{"compound": "In4Al3NAs6", "space_group": "R3m, No. 160", "method": "DFT (PBEsol)", "cell volume per atom [Å3/atom]": 24.0}
{"compound": "HfZrRuNi", "space_group": "P4mm", "method": "DFT (PBEsol)", "cell volume per atom [Å3/atom]": 16.2}
{"compound": "IrPd", "space_group": "I41/amd", "method": "HISS", "cell volume per atom [Å3/atom]": 14.1}
{"compound": "B4PNSb2", "space_group": "Pmm2, No. 25", "method": "DFT (PBEsol)", "cell volume per atom [Å3/atom]": 13.0}
{"compound": "L10 NiPt", "space_group": "P4/mmm", "system": "+2.4% biaxial strain in the (100) plane", "method": "r2SCAN-L", "cell volume per atom [Å3/atom]": 13.8}
{"compound": "Cu4Mg2SiGeS8", "space_group": "Amm2", "method": "DFT (PBEsol)", "cell volume per atom [Å3/atom]": 18.7}
{"compound": "Cu3AgPb2Te6", "space_group": "P1, No. 1", "method": "HSE06 hybrid DFT", "cell volume per atom [Å3/atom]": 31.0}
{"compound": "VFeAs2", "space_group": "Pmc2_1, No. 26", "system": "FM configuration", "method": "DFT-LDA", "cell volume per atom [Å3/atom]": 13.5}
{"compound": "PtNi3Ge2", "space_group": "P4mm, No. 99", "method": "PET-OMat-S (machine-learned potential)", "cell volume per atom [Å3/atom]": 13.3}
{"compound": "SrMgPd2Zn", "space_group": "I-4m2, No. 119", "method": "HSE06 hybrid DFT", "cell volume per atom [Å3/atom]": 21.2}
{"compound": "In2MnSn2S6", "space_group": "C2/m, No. 12", "method": "MACE-MPA-0 (machine-learned potential)", "cell volume per atom [Å3/atom]": 23.6}
{"compound": "Sr4MgSe5", "space_group": "I4/mmm", "method": "MACE-MPA-0 (machine-learned potential)", "cell volume per atom [Å3/atom]": 29.5}
{"compound": "Ba2SrZn3In9", "space_group": "Fmm2", "method": "r2SCAN meta-GGA", "cell volume per atom [Å3/atom]": 26.9}
{"compound": "GdCuSi", "space_group": "P4/nmm, No. 129", "method": "DFT (PBEsol)", "cell volume per atom [Å3/atom]": 18.1}
{"compound": "Cd5PbS5Te", "space_group": "P3m1", "method": "DFT (PBEsol)", "cell volume per atom [Å3/atom]": 27.7}
{"compound": "Gd4PdO7", "space_group": "C2/m, No. 12", "method": "DFT (PBEsol)", "cell volume per atom [Å3/atom]": 13.5}
{"compound": "In2GaP2As", "space_group": "Cm, No. 8", "method": "DFT (PBEsol)", "cell volume per atom [Å3/atom]": 24.4}
{"compound": "ZrMn2P2", "space_group": "I4/mmm, No. 139", "method": "r2SCAN meta-GGA", "cell volume per atom [Å3/atom]": 13.1}
{"compound": "Ti5Mn4Cu", "space_group": "P4/mmm, No. 123", "method": "DFT (PBEsol)", "cell volume per atom [Å3/atom]": 13.0}
{"compound": "Mg2NiGaO6", "space_group": "R3, No. 146", "method": "DFT (PBEsol)", "cell volume per atom [Å3/atom]": 9.6}
{"compound": "TaCo2", "space_group": "Fd-3m", "system": "at 12 GPa", "measured": "TaCo2 (Fd-3m) at ambient pressure: volume 12.59 Å³/atom (diffraction)", "method": "MACE-MPA-0 (machine-learned potential)", "cell volume per atom [Å3/atom]": 12.2}
{"compound": "Hf6CuGa2", "space_group": "P-62m, No. 189", "method": "PET-OMat-S (machine-learned potential)", "cell volume per atom [Å3/atom]": 19.6}
{"compound": "Pt8Al", "space_group": "I4/mmm, No. 139", "system": "uniaxial strain ε = -2% along [001]", "method": "OFR2", "cell volume per atom [Å3/atom]": 14.8}
{"compound": "demicheleite-(Br) (BiSBr)", "space_group": "Pnma, No. 62", "system": "(010) biaxial strain, ε = +2.4%", "measured": "unstrained BiSBr (Pnma): volume 26.00 Å³/atom (diffraction)", "method": "PET-MAD-S 1.6+D3(BJ) (machine-learned potential)", "cell volume per atom [Å3/atom]": 28.6}
{"compound": "Rh5Pt4", "space_group": "I4/mmm", "system": "-0.75% uniaxial strain along [110]", "method": "SevenNet-l3i5 (machine-learned potential)", "cell volume per atom [Å3/atom]": 14.8}
{"compound": "Sn3Sb2Se6", "space_group": "P-31m, No. 162", "method": "PET-MAD-S 1.6 (machine-learned potential)", "cell volume per atom [Å3/atom]": 28.8}
{"compound": "ZrNi2Sb", "space_group": "P63/mmc", "method": "DFT (PBEsol)", "cell volume per atom [Å3/atom]": 15.5}
{"compound": "V11Co", "space_group": "Immm", "system": "-2.4% uniaxial strain along [001]", "method": "PET-OMat-S (machine-learned potential)", "cell volume per atom [Å3/atom]": 13.1}
{"compound": "Sr3MoS6", "space_group": "C2/m, No. 12", "method": "r2SCAN meta-GGA", "cell volume per atom [Å3/atom]": 25.7}
{"compound": "Ti2Pt8Zn3InGa2", "space_group": "I4/mmm, No. 139", "method": "DFT (PBEsol)", "cell volume per atom [Å3/atom]": 14.8}
{"compound": "Ni3Co", "space_group": "P6_3/mmc, No. 194", "method": "r2SCAN meta-GGA", "cell volume per atom [Å3/atom]": 10.6}
{"compound": "BaSrCaRuO6", "space_group": "F-43m, No. 216", "method": "r2SCAN meta-GGA", "remark": "not the ground state", "cell volume per atom [Å3/atom]": 14.2}